Simulation summary

| Formula | Symmetry | System | Functional | Remark | Result | experimental value |
|---|---|---|---|---|---|---|
| rhombohedral MoB<sub>2</sub> | - | substitutional Sn on the Mo site, 1/8 substitution | PET-MAD-S 1.6 (machine-learned potential) | - | ΔE<sub>sub</sub> 5.53 eV | - |
| MnFeHfSi2 | I-4m2 | (100) surface, 7.4 Å film | hybrid DFT (HSE06) | - | total magnetic moment per atom 1.08 μB/atom | - |
| K<sub>2</sub>CdGeSe<sub>4</sub> | I-42m | - | hybrid DFT (HSE06) | - | unit-cell parameter a 8.124 angstrom; c 6.869 angstrom; crystal density 4.242 g/cm^3; average nearest-neighbor distance 2.671 angstrom; shortest interatomic distance 2.379 angstrom | - |
| Sc<sub>4</sub>PS<sub>4</sub> | I4/m | - | DFT (LDA) | - | electronic density of states near the Fermi level (within about 0.2 eV) 0.286 states/eV per atom | - |
| L12 CrPt<sub>3</sub> | Pm-3m | substitutional Co on the Cr site, 1/8 substitution | r2SCAN+rVV10 | doubtful | ΔE<sub>sub</sub> 0.98 eV | - |
| BaY<sub>2</sub>S<sub>3</sub> (barium yttrium sulfide) | P-3m1 | (10-10) facet, d<sub>slab</sub> = 13.8 Å | DFT (PBEsol) | - | surface formation energy 1.32 J/m2 | - |
| Pd-Ni-Cu compound PdNi<sub>4</sub>Cu<sub>4</sub> | I4/mmm | (001) facet, d<sub>slab</sub> = 5.3 Å | DFT (r2SCAN) | - | total magnetic moment per atom 0.33 μB/atom | - |
| Fe-Pt-Ni compound Fe<sub>3</sub>Pt<sub>2</sub>Ni | P4/mmm | - | PET-OMat-S (machine-learned potential) | - | bulk modulus B<sub>0</sub> 103 GPa | - |
| SrFe<sub>2</sub>P<sub>2</sub> (strontium iron phosphide) | I4/mmm | - | DFT (PBEsol) | - | unit-cell parameter a 3.777 angstrom; c 11.05 angstrom; crystal density 5.501 g/cm^3; average nearest-neighbor distance 2.370 angstrom; shortest interatomic distance 2.173 angstrom | a = 3.825, c = 11.612 Å (crystal structure determination) |
| La<sub>3</sub>Bi<sub>2</sub>Te (lanthanum bismuth telluride) | Immm | - | hybrid DFT (HSE06) | doubtful: it includes the strain energy of another functional's geometry | formation enthalpy -1.51 eV per atom | - |
| CoTeMoO<sub>6</sub> | P2<sub>1</sub>2<sub>1</sub>2 | freestanding sheet, layer number N = 1 | r2SCAN+rVV10 | not the ground state | valence band maximum below the vacuum level 6.49 eV | - |
| NbRu2Cu | P4/mmm | neutral Ru-on-Cu antisite, 32-atom cell | BEEF-vdW | - | electronic density of states near the Fermi level (within about 0.4 eV) 0.912 states/eV per atom | - |
| Ti-Ru-Cu compound Ti<sub>3</sub>Ru<sub>2</sub>Cu | P4/mmm | (101) facet, d<sub>slab</sub> = 8.7 Å | hybrid DFT (HSE06) | - | electron work function 3.52 eV | - |
| Ti<sub>2</sub>NiB<sub>2</sub> (titanium nickel boride) | P4/mbm | - | DFT (PBEsol) | - | electronic density of states near the Fermi level (within about 0.4 eV) 0.610 states/eV per atom | - |
| MnRu4Ge3 | I4/mmm | - | PBEsol+DMFT | - | maximum long-time d-shell magnetic moment in the paramagnetic phase 3.383 μB; largest unscreened (instantaneous) d-shell local moment 3.587 μB | - |
| Zr-Pd-Ag compound ZrPd<sub>5</sub>Ag<sub>2</sub> | I4/mmm | - | DFT (r2SCAN) | - | formation enthalpy -0.48 eV per atom | - |
| Ga<sub>7</sub>As<sub>5</sub>Sb<sub>2</sub> | Cm | substitutional Te on the Sb site (site 1 of 2), 1/6 substitution | DFT (r2SCAN) | - | unit-cell parameter a 7.140 angstrom; lattice parameter b 4.122 angstrom; c 23.61 angstrom; average distance from the dopant site to its 4 nearest neighbors 2.702 angstrom; relative variation of the volume per atom 0.865 % | - |
| ZrGe | Cmcm | (010) surface, 15.1 Å film | GAM | - | electronic density of states near the Fermi level (within about 0.2 eV) 0.587 states/eV per atom | - |
| LaTaSi3 | P63/mmc | (11-20) surface, 6.2 Å film | DFT (r2SCAN) | - | average nearest-neighbor distance 2.528 angstrom; slab thickness d between the centres of the outermost atoms 5.778 angstrom; shortest interatomic distance 2.346 angstrom | - |
| Fe-Pt compound Fe<sub>8</sub>Pt | I4/mmm | - | DFT (PBEsol) | - | crystal density 10.15 g/cm^3; average nearest-neighbor distance 2.415 angstrom; unit-cell parameter a 8.564 angstrom; c 2.863 angstrom; mean Fe–neighbor distance (12 nearest neighbors) 2.587 angstrom | - |
| 3R-ScCuO<sub>2</sub> | - | substitutional Al on the Sc site, 1/7 substitution | hybrid DFT (HSE06) | - | unit-cell parameter a 3.172 angstrom; c 17.02 angstrom; average distance from the dopant site to its 6 nearest neighbors 1.949 angstrom; relative variation of the volume per atom -3.313 % | - |
| Sr<sub>6</sub>Cd<sub>4</sub>GeP<sub>7</sub> | C2/m | near configuration | optPBE-vdW | doubtful: it includes the strain energy of another functional's geometry | pair interaction energy (negative = attractive) -0.026 eV | - |
| In<sub>2</sub>Al<sub>2</sub>P<sub>3</sub>As | P3m1 | (11-20) facet, d<sub>slab</sub> = 10.1 Å | DFT (LDA) | - | E<sub>vac</sub> − E<sub>CBM</sub> 4.04 eV | - |
| Au-In-Sn compound Au<sub>4</sub>InSn<sub>2</sub> | Pbam | substitutional Ag on the Au site (next to 2 Au, 2 In and 3 Sn), 1/16 substitution | MS1 | doubtful | electronic density of states near the Fermi level (within about 0.4 eV) 0.304 states/eV per atom | - |